| Crystal | Symmetry | Case | lab value | Functional | Result |
|---|---|---|---|---|---|
| GeHfO4 | #164 | ordered, space group P3m1, 38% unlike pairs | - | r²SCAN+rVV10 | mean electron effective mass 0.47 m_e |
| TiSSe | - | isolated sheet | - | RPBE | density of states within about 0.2 eV of the Fermi level 0.200 states/eV per atom |
| Pt3SeS5 | - | isolated sheet, both in-plane lattice constants changed by +0.75% | - | DFT (PBEsol) | energy relative to the unstrained cell 1.139 meV/atom; mean in-plane stress, positive in tension 0.808 N/m |
| Te-I | - | 1.5 GPa | Te (P3121) at ambient pressure: volume = 33.99 Å³/atom (diffraction) | PBE+D3 | volume 31.7 Å³/atom |